First-principles data

PdSe2 (Pa-3), neutral Pd vacancy, 24-atom cell, Se-rich / PET-OMat-S (machine-learned potential) / defect formation energy: -0.1 eV
Sb2S3 (P-3m1) / PET-OMat-S+D3(BJ) (machine-learned potential) / average volume per atom: 24 Å³/atom [lab value: Sb2S3 (Pnma): volume = 24.33 Å³/atom (225 K, diffraction)]
Ni-Au-Sn compound Ni2AuSn (Cmcm), (001) slab, 8.6 Å thick film / PBEsol / mean density of states in a window of roughly ±0.2 eV centred on E_F: 0.693 states/eV per atom
rutile O2Ti, (001) slab, 7.4 Å thick film / r2SCAN / computed E_gap: 1.9 eV [lab value: bulk O2Ti (rutile, P42/mnm): band gap = 3.0 eV]